First-principles data

The (100) surface of Co4PtNi8 (No. 12) (7.8 Å film) was studied in GGA-PBEsol, where its density of states within about 0.2 eV of the Fermi energy equals 1.345 states/eV per atom, its spin polarization ratio near the Fermi energy equals -70.06 % and its largest atomic spin magnetic moment equals 1.971 Bohr magnetons.

Within HSE, K incorporated on the Ba sublattice (K_Ba) in BaPt2Ga2 (No. 139) (1 in 5) is found to have a density of states within about 0.4 eV of the Fermi energy of 0.430 states/eV per atom.

The (100) surface of BeZn2SSe2 (No. 44) (5.7 Å film) was studied in HSE, where its computed direct band gap equals 3.342 eV.

Na2TiTeO6 (R3) was studied in DSH, where its computed largest energy gap near the Fermi level equals 6.348 eV and its computed HOMO-LUMO gap equals 6.348 eV.

Ti3V2C5 (No. 12) was studied in r²SCAN, where its Debye temperature Θ_D from the average sound velocity equals 979.2 K.

The (10-10) surface of LuIrSn (No. 189) (19.3 Å film) was studied in HSE12 (remark: doubtful), where its density of states within about 0.2 eV of the Fermi energy equals 0.464 states/eV per atom.

The (010) surface of Sn5BiSe6 (C2/m) (18.6 Å film) was studied in r2SCAN+SOC, where its density of states within about 0.2 eV of the Fermi energy equals 0.229 states/eV per atom.

Within HSE12s, a freestanding sheet of NbAsSe5 is found to have a density of states within about 0.4 eV of the Fermi energy of 0.291 states/eV per atom.

Ir7Co (No. 225) was studied in r²SCAN, where its density of states within about 0.4 eV of the Fermi energy equals 0.848 states/eV per atom, its spin polarization ratio near the Fermi energy equals -5.32 % and its largest atomic spin magnetic moment equals 2.269 Bohr magnetons.

Within PET-OMat-S (machine-learned potential), Sc5Pd4Au (P4/mmm) is found to have a polycrystalline shear modulus in the Voigt-Reuss-Hill approximation of 33.48 GPa, a Young's modulus (Voigt–Reuss–Hill average) of 91.06 GPa, an elastic stiffness coefficient c11 of 137.1 GPa, an elastic stiffness coefficient c12 of 92.98 GPa, an elastic stiffness coefficient c13 of 94.44 GPa and an elastic stiffness coefficient c33 of 138.6 GPa.

Within TM, a neutral vacancy on the N sublattice (V_N) (site 5 of 5) in Ta2W4CN5 (No. 156) (48-atom cell) is found to have a density of states within about 0.4 eV of the Fermi energy of 0.384 states/eV per atom.

The neutral O interstitial (O_i) in BaPt2CuGa4 (No. 166) (32-atom cell) was studied in LDA, where its density of states within about 0.4 eV of the Fermi energy equals 0.394 states/eV per atom.

The (100) surface of NdRh2B2C (No. 139) (5.7 Å film) was studied in PET-OMat-S (machine-learned potential), where its γ_surf equals 1.7 J/m^2.

The (111) surface of Sr2Rh (No. 225) (8.3 Å film) was studied in SevenNet-l3i5 (machine-learned potential), where its γ_surf equals 0.2 J/m^2.

Within GGA-PBEsol, the (001) surface of AuAg2Sn4 (No. 12) (5.5 Å film) is found to have a γ_surf of 0.6 J/m^2.

The (001) surface of orthorhombic antiperovskite Sr3SiO (3.5 Å film) was studied in r²SCAN, where its electron affinity (EA) equals 2.2 eV.

In8Ga4Sb9P3 (No. 42) was studied in PET-OMAD-S (machine-learned potential), where its ΔE_f equals -0.1 eV/atom.

The (11-20) surface of LuBiO2 (No. 166) (5.1 Å film) was studied in r²SCAN, where its γ_surf equals 1.1 J/m^2.

Within GGA-PBEsol, the (101) surface of Y2Au2Sn (No. 136) (10.7 Å film) is found to have a density of states within about 0.2 eV of the Fermi energy of 0.636 states/eV per atom.

Within HSE, the (110) surface of Mg5In4Al (No. 123) (4.5 Å film) (remark: doubtful: it includes the strain energy of another functional's geometry) is found to have a γ_surf of 0.7 J/m^2.

In the lab, TiCo2Al (Fm-3m) shows an ordered moment of 0.35 μB (for Co). Heusler TiCo2Al (No. 225) was studied in r2SCAN+rVV10, where its density of states within about 0.4 eV of the Fermi energy equals 0.343 states/eV per atom, its spin polarization ratio near the Fermi energy equals 86.31 % and its largest atomic spin magnetic moment equals 0.814 Bohr magnetons.

Within HSE, Cs2ZnSnTeSe3 (Cm) is found to have a mean bond length at the Te site for 2-fold coordination of 2.739 Å and a mean bond length at the Se site for 2-fold coordination of 2.554 Å.

Within rev-vdW-DF2, LaZnSn (No. 194) is found to have a density of states within about 0.4 eV of the Fermi energy of 0.278 states/eV per atom.

The (11-20) surface of TiNbMo4Ru2 (No. 166) (11.0 Å film) was studied in GGA-PBEsol, where its density of states within about 0.2 eV of the Fermi energy equals 1.037 states/eV per atom.

Within r2SCAN+rVV10, Mo incorporated on the Mn sublattice (Mo_Mn) in Mn3Al9Si (No. 194) (1 in 6) is found to have a net μ_spin per cell of 8.988 Bohr magnetons and a largest atomic spin magnetic moment of 2.103 Bohr magnetons.

The (001) surface of BaCrS2 (P4/nmm) (9.0 Å film) was studied in GGA-PBEsol, where its γ_surf equals 0.3 J/m^2.

A neutral vacancy on the S sublattice (V_S) (next to 1 Nb and 2 Zr) in Zr3NbS8 (No. 166) (24-atom cell) was studied in r2SCAN+rVV10 (remark: doubtful: the cell, or its vacuum, may be too small for this result), where its density of states within about 0.4 eV of the Fermi energy equals 0.399 states/eV per atom.

Within GGA-PBEsol, CuSnBiTe3 (No. 11) is found to have a ΔE_f of -0.1 eV/atom.

The (100) surface of PtNi8 (No. 139) (15.0 Å film) was studied in GGA-PBEsol, where its WF equals 4.7 eV.

Within HSE, a neutral vacancy on the In sublattice (V_In) in La3Pt2NiIn3 (No. 157) (27-atom cell, from the pure elements) (remark: doubtful: it includes the strain energy of another functional's geometry) is found to have an E_f of 1.9 eV.

Au incorporated on the P sublattice (Au_P) (site 4 of 5) in beryllium diphosphide (No. 15) (1 in 32) was studied in PET-OMat-S (machine-learned potential), where its substitution energy E_sub equals 1.7 eV.

Within r²SCAN, Ga incorporated on the Ge sublattice (Ga_Ge) (6-fold site) in CuMn2Ge2 (No. 13) (1 in 12) is found to have a density of states within about 0.4 eV of the Fermi energy of 0.461 states/eV per atom, a spin polarization ratio near the Fermi energy of -15.00 %, a net μ_spin per cell of 31.25 Bohr magnetons and a largest atomic spin magnetic moment of 3.133 Bohr magnetons.